First-principles data

IrWO5 (space group Amm2), biaxial ε∥ = +0.8%, (001) plane by MACE-MPA-0 (machine-learned potential) => cell volume per atom 13.8 Å^3/atom
Ga5As3Sb2 (space group Cm) by PBE => cell volume per atom 26.3 Å^3/atom
GeO (space group Fm-3m) by PBE => cell volume per atom 13.5 Å^3/atom
Ga5AlN6 (space group P3m1) by PBE => cell volume per atom 11.6 Å^3/atom
Sr2HfTiO6 (space group P4/mmm), P4/mmm configuration, 33% heteroatomic pairs by PBE => cell volume per atom 13.3 Å^3/atom
SrLa2CoO5 (space group I4/mcm) by PBE+U => cell volume per atom 15.1 Å^3/atom
Zn2SnGeO6 (space group R3), biaxial ε∥ = -3%, (10-10) plane by SevenNet-0 (machine-learned potential) => cell volume per atom 10.5 Å^3/atom
MgScGaO4 (space group R3m), uniaxial strain ∥ [0001]: +3% by PBE => cell volume per atom 11.7 Å^3/atom
TaSbO5 (space group Pm), at a pressure of 6 GPa by r2SCAN => cell volume per atom 13.1 Å^3/atom
TaNbP2 (space group Pc), Pc order with 38% unlike pairs by PET-OMAD-S (machine-learned potential) => cell volume per atom 15.5 Å^3/atom
δ-Ni5Ga3 by PBE => cell volume per atom 12.0 Å^3/atom [measured: volume 11.92 Å³/atom (diffraction)]
ZrSiO4 (space group R-3m) by PET-OMat-S (machine-learned potential) => cell volume per atom 22.8 Å^3/atom [measured: ZrSiO4 (I41/amd): volume 10.90 Å³/atom (diffraction)]